Computed values

formula & space group & system & theory & remark & result & experimental value \\
\hline
trigonal S$_{4}$Se$_{6}$Sn$_{3}$Ti$_{2}$ & P3m1 & - & HSE06+D3(BJ) & doubtful & effective mass of electrons 0.60 mₑ & - \\
tetragonal Au$_{4}$CuGa$_{2}$Y & P4/mmm & - & PBEsol & without LO-TO splitting & maximum zone-center phonon frequency (no LO-TO splitting) 177 cm-1 & - \\
orthorhombic yttrium indium oxide & - & - & r2SCAN & without LO-TO splitting & maximum zone-center phonon frequency (no LO-TO splitting) 630 cm-1 & YInO3 (P63cm): highest zone-centre phonon = 611 cm⁻¹ (powder, 295 K, Raman) \\
rhombohedral CsH$_{2}$PdRb & R3m & - & PBEsol & - & Debye temperature (elastic) 118.1 K & - \\
CoNi2Al3 & P-3m1 & - & r2SCAN & - & resistivity ρ at 300 K 9 μΩ·cm & - \\
L12 Fe$_{3}$Pt & - & - & HSE06 & doubtful: the run may have ended in a false, metastable or unconverged electronic or spin state & minimum optical phonon frequency ω$_{min}$ at the Γ point (imaginary modes negative) 133.3 cm-1 & - \\
tetragonal AgAl$_{3}$Bi$_{2}$Te$_{2}$ & P-4m2 & - & PET-MAD-S 1.6 (machine-learned potential) & - & G$_{Hill}$ 19.83 GPa; isotropic Young's modulus in the Voigt–Reuss–Hill (VRH) scheme 51.82 GPa; elastic modulus C$_{11}$ 75.66 GPa; elastic modulus C$_{12}$ 20.86 GPa; elastic modulus C$_{13}$ 36.10 GPa; elastic modulus C$_{33}$ 64.56 GPa & - \\
monoclinic O$_{8}$Pb$_{2}$Ti$_{3}$ & C2/m & (010) plane strained biaxially by +1.5%, remaining dimensions unchanged & SCAN0 & - & theoretical energy band gap 4.0 eV & - \\
tetragonal In$_{2}$Rh & P4/mmm & - & PBEsol & - & mean atomic volume 21 Å³/atom & - \\
trigonal Al$_{2}$Ga$_{2}$N$_{3}$P & P3m1 & +1.6% (0001) biaxial strain & PBEsol & - & minimum optical phonon frequency ω$_{min}$ at the Γ point (imaginary modes negative) 72.81 cm-1 & - \\
tetragonal CuGaHg$_{2}$Te$_{4}$ & I-4 & - & PET-OMat-S (machine-learned potential) & - & mean atomic volume 32 Å³/atom & - \\
trigonal C$_{2}$HfSb$_{2}$Sc$_{3}$ & P3m1 & - & SevenNet-l3i5 (machine-learned potential) & - & mean atomic volume 18 Å³/atom & - \\
triclinic Br$_{2}$I$_{4}$InK$_{2}$Sc & P-1 & - & AM05 & doubtful: it includes the strain energy of another functional's geometry & formation energy -1.3 eV atom⁻¹ & - \\
orthorhombic Si$_{2}$Ta$_{3}$W & Fmm2 & - & PBEsol & - & formation energy -0.5 eV atom⁻¹ & - \\
hexagonal ordered Cu$_{3}$In$_{0.5}$Ga$_{0.5}$ & P-6m2 & - & PET-MAD-S 1.6 (machine-learned potential) & without LO-TO splitting & maximum zone-center phonon frequency (no LO-TO splitting) 233 cm-1 & - \\
VTiGe4 & C2/m & - & r2SCAN & - & density ρ 7.059 g/cm3; mean nearest-neighbor separation 2.674 Å; a-axis length 8.974 Å; b 3.293 Å; length of lattice vector c 6.666 Å; β (conventional cell) 111.6 degrees & - \\
AlB2-type CrB2 & P6/mmm & - & r2SCAN & - & net magnetic moment μ 0.7 Bohr magnetons per atom & - \\
NbBSe & R-3m & - & optB88-vdW & - & density of states within about 0.2 eV of the Fermi energy 0.233 states/eV per atom & - \\
Ga3BP4 & R3m & at 10 GPa & PBEsol & - & mean atomic volume 16 Å³/atom & - \\
Ba2HfO4 & I4/mmm & - & PBEsol & - & κ$_{l}$,avg (300 K) 3.488 W/m·K; κ$_{L}$ (⊥ c, 300 K) 3.831 W/m·K; lattice thermal conductivity parallel to c (300 K) 2.801 W/m·K; isotopically pure lattice thermal conductivity κ$_{pure}$ at 300 K, averaged over x, y and z 3.494 W/m·K & - \\
cubic Be$_{4}$O$_{3}$Te & P-43m & - & MACE-MPA-0 (machine-learned potential) & doubtful: the cell and its end members may not have kept one structure & E$_{mix}$ (ref. BeTe and BeO, both F-43m) 618.0 meV per atom & - \\
monoclinic CaCl$_{3}$PZn$_{2}$ & Pm & - & HSE06 & - & theoretical energy band gap 2.8 eV & - \\
Na3IF2 & P-3m1 & - & PBEsol & - & minimum optical phonon frequency ω$_{min}$ at the Γ point (imaginary modes negative) 67.22 cm-1 & - \\
full-Heusler HfPd$_{2}$Sn & - & - & r2SCAN & - & a-axis length 6.560 Å; density ρ 12.00 g/cm3; mean nearest-neighbor separation 2.840 Å; min. Hf–1NN distance 2.840 Å; d$_{max}$ from Hf to its first coordination shell 2.840 Å & a = 6.527 Å (cubic MnCu2Al-type full Heusler, 300 K, powder XRD) \\